First-principles data

Within r2SCAN meta-GGA, Ge2SiC (Pmm2) (remark: doubtful: the k-mesh, or the interpolation on it, may be too coarse) is found to have a unit-cell edge length a of 3.198 angstrom, a cell length b of 3.767 angstrom, a lattice constant c of 5.290 angstrom, a volumetric mass density of 4.830 g/cm^3, a mean nearest-neighbour (NN) spacing of 2.067 angstrom and a minimum distance from Si to its nearest neighbors of 1.901 angstrom. Within r2SCAN meta-GGA, Y2PdAuAl4 (Amm2) is found to have a unit-cell edge length a of 6.835 angstrom, a cell length b of 4.361 angstrom, a lattice constant c of 10.26 angstrom, a volumetric mass density of 6.397 g/cm^3 and a mean nearest-neighbour (NN) spacing of 2.684 angstrom. WPt (P4/nmm) was studied in r2SCAN meta-GGA, where its unit-cell edge length a equals 2.744 angstrom, its lattice constant c equals 8.246 angstrom, its volumetric mass density equals 20.27 g/cm^3 and its mean nearest-neighbour (NN) spacing equals 2.723 angstrom. Within HSE06 hybrid DFT, Ga4AlBN6 (R3) (at 4 gigapascals) is found to have a unit-cell edge length a of 5.282 angstrom, a lattice constant c of 14.84 angstrom, a volumetric mass density of 5.569 g/cm^3, a mean nearest-neighbour (NN) spacing of 1.768 angstrom, a minimum distance from Ga to its nearest neighbors of 1.867 angstrom and a maximum first-shell bond length around gallium of 1.973 angstrom. Within r2SCAN meta-GGA, ScCo3B2 (P6/mmm) is found to have a unit-cell edge length a of 4.881 angstrom, a lattice constant c of 2.915 angstrom, a volumetric mass density of 6.721 g/cm^3 and a mean nearest-neighbour (NN) spacing of 2.159 angstrom. Experimentally, ScCo3B2 (P6/mmm) has a = 4.889, c = 2.977 Å (diffraction). rock-salt YN was studied in HSE06 hybrid DFT, where its unit-cell edge length a equals 4.882 angstrom, its volumetric mass density equals 5.876 g/cm^3, its mean nearest-neighbour (NN) spacing equals 2.441 angstrom, its minimum distance from N to its nearest neighbors equals 2.441 angstrom and its maximum first-shell bond length around nitrogen equals 2.441 angstrom. As measured, it has a = 4.894 Å (diffraction) and a density of 5.89 g/cm³ (X-ray density). Within r2SCAN meta-GGA, TiAgB (Cmcm) (ε_biax = +1.2% in the (100) plane) is found to have a unit-cell edge length a of 3.301 angstrom, a cell length b of 14.96 angstrom, a lattice constant c of 3.096 angstrom, a volumetric mass density of 7.237 g/cm^3, a mean nearest-neighbour (NN) spacing of 2.193 angstrom and a minimum distance from B to its nearest neighbors of 1.775 angstrom. Within r²SCAN+D3(BJ), BS (P-3m1) is found to have a unit-cell edge length a of 3.044 angstrom, a lattice constant c of 6.871 angstrom, a volumetric mass density of 2.583 g/cm^3 and a mean nearest-neighbour (NN) spacing of 1.820 angstrom. Within r2SCAN meta-GGA, HfRuSb (F-43m) is found to have a unit-cell edge length a of 6.284 angstrom, a volumetric mass density of 10.74 g/cm^3, a mean nearest-neighbour (NN) spacing of 2.721 angstrom and an avg. distance from Hf to its 4 NNs of 2.721 angstrom. TaNi5 (F-43m) was studied in r2SCAN meta-GGA, where its unit-cell edge length a equals 6.517 angstrom, its volumetric mass density equals 11.38 g/cm^3, its mean nearest-neighbour (NN) spacing equals 2.429 angstrom, its minimum distance from Ta to its nearest neighbors equals 2.703 angstrom and its maximum first-shell bond length around tantalum equals 2.822 angstrom. Within r²SCAN+D3(BJ), SnPtS3Se (Cm) is found to have a unit-cell edge length a of 13.15 angstrom, a cell length b of 3.635 angstrom, a lattice constant c of 6.288 angstrom, a volumetric mass density of 6.108 g/cm^3, a mean nearest-neighbour (NN) spacing of 2.449 angstrom and a conventional-cell β of 117.8 deg. Within r2SCAN meta-GGA, HfZr2Ru3 (P4/mmm) is found to have a unit-cell edge length a of 3.250 angstrom, a lattice constant c of 9.752 angstrom, a volumetric mass density of 10.71 g/cm^3 and a mean nearest-neighbour (NN) spacing of 2.811 angstrom. Within r²SCAN+D3(BJ), bismuthinite (Bi2S3) (ε_biax = -0.75% in the (100) plane) is found to have a unit-cell edge length a of 11.44 angstrom, a cell length b of 3.952 angstrom, a lattice constant c of 10.99 angstrom, a volumetric mass density of 6.875 g/cm^3, a mean nearest-neighbour (NN) spacing of 2.657 angstrom and a minimum distance from S to its nearest neighbors of 2.615 angstrom. Experiment gives Bi2S3 (Pnma) a = 11.322 Å (powder X-ray diffraction, on the paper's own axes). Experiment gives unstrained Bi2S3 (Pnma) a density of 7 g/cm³. NaCuHgSnSSe3 (P1) was studied in r2SCAN meta-GGA, where its unit-cell edge length a equals 5.969 angstrom, its cell length b equals 6.039 angstrom, its lattice constant c equals 7.193 angstrom, its volumetric mass density equals 5.292 g/cm^3 and its mean nearest-neighbour (NN) spacing equals 2.444 angstrom. K2LuInO4 (P2/m) was studied in r2SCAN meta-GGA, where its unit-cell edge length a equals 5.774 angstrom, its cell length b equals 3.343 angstrom, its lattice constant c equals 6.466 angstrom, its volumetric mass density equals 6.030 g/cm^3, its mean nearest-neighbour (NN) spacing equals 2.360 angstrom and its conventional-cell β equals 107.6 deg. RuPd2NiGe2 (P-4m2) (uniaxial strain ∥ [001]: +0.5%) was studied in r2SCAN meta-GGA, where its unit-cell edge length a equals 3.669 angstrom, its lattice constant c equals 6.422 angstrom, its volumetric mass density equals 9.947 g/cm^3, its mean nearest-neighbour (NN) spacing equals 2.431 angstrom, its minimum distance from Ru to its nearest neighbors equals 2.422 angstrom and its maximum first-shell bond length around ruthenium equals 2.594 angstrom. Within r2SCAN meta-GGA, Rh2PdAuNi4Ge4 (I4mm) (ε_biax = +0.8% in the (001) plane) is found to have a unit-cell edge length a of 5.132 angstrom, a lattice constant c of 12.35 angstrom, a volumetric mass density of 10.56 g/cm^3, a mean nearest-neighbour (NN) spacing of 2.385 angstrom, a minimum distance from Ge to its nearest neighbors of 2.344 angstrom and a maximum first-shell bond length around germanium of 2.672 angstrom. InGaS2 (P21/m) (+0.8% biaxial strain in the (010) plane) was studied in HSE06 hybrid DFT, where its unit-cell edge length a equals 6.984 angstrom, its cell length b equals 3.717 angstrom, its lattice constant c equals 9.664 angstrom, its volumetric mass density equals 3.492 g/cm^3, its mean nearest-neighbour (NN) spacing equals 2.376 angstrom and its minimum distance from Ga to its nearest neighbors equals 2.193 angstrom. Within r2SCAN meta-GGA, CsZnI3 (Cmc21) (at 1.5 gigapascals) is found to have a unit-cell edge length a of 8.300 angstrom, a cell length b of 14.06 angstrom, a lattice constant c of 6.779 angstrom, a volumetric mass density of 4.861 g/cm^3, a mean nearest-neighbour (NN) spacing of 2.841 angstrom and a minimum distance from Zn to its nearest neighbors of 2.569 angstrom. Within r2SCAN meta-GGA, SnGe3 (R3m) is found to have a unit-cell edge length a of 4.179 angstrom, a lattice constant c of 20.50 angstrom, a volumetric mass density of 5.408 g/cm^3, a mean nearest-neighbour (NN) spacing of 2.510 angstrom, a minimum distance from Sn to its nearest neighbors of 2.596 angstrom and a maximum first-shell bond length around tin of 2.653 angstrom. IrSn2 (Fm-3m) was studied in r2SCAN meta-GGA, where its unit-cell edge length a equals 6.368 angstrom, its volumetric mass density equals 11.05 g/cm^3 and its mean nearest-neighbour (NN) spacing equals 2.758 angstrom. In experiments on it, a = 6.338 Å (fluorite type). Within r2SCAN meta-GGA, BeZnSe2 (P3m1) (-4.5% uniaxial strain along [0001]) is found to have a unit-cell edge length a of 3.861 angstrom, a lattice constant c of 6.039 angstrom, a volumetric mass density of 4.948 g/cm^3, a mean nearest-neighbour (NN) spacing of 2.266 angstrom, a minimum distance from Se to its nearest neighbors of 2.182 angstrom and a maximum first-shell bond length around selenium of 2.387 angstrom. MgYPd2 (P4/mmm) was studied in r2SCAN meta-GGA, where its unit-cell edge length a equals 3.403 angstrom, its lattice constant c equals 6.467 angstrom, its volumetric mass density equals 7.230 g/cm^3 and its mean nearest-neighbour (NN) spacing equals 2.858 angstrom. Within r²SCAN+D3(BJ), ZrSn2S4Se2 (P3m1) (at 4 gigapascals) is found to have a unit-cell edge length a of 3.656 angstrom, a lattice constant c of 16.88 angstrom, a volumetric mass density of 5.224 g/cm^3, a mean nearest-neighbour (NN) spacing of 2.575 angstrom, a minimum distance from Zr to its nearest neighbors of 2.535 angstrom and a maximum first-shell bond length around zirconium of 2.667 angstrom.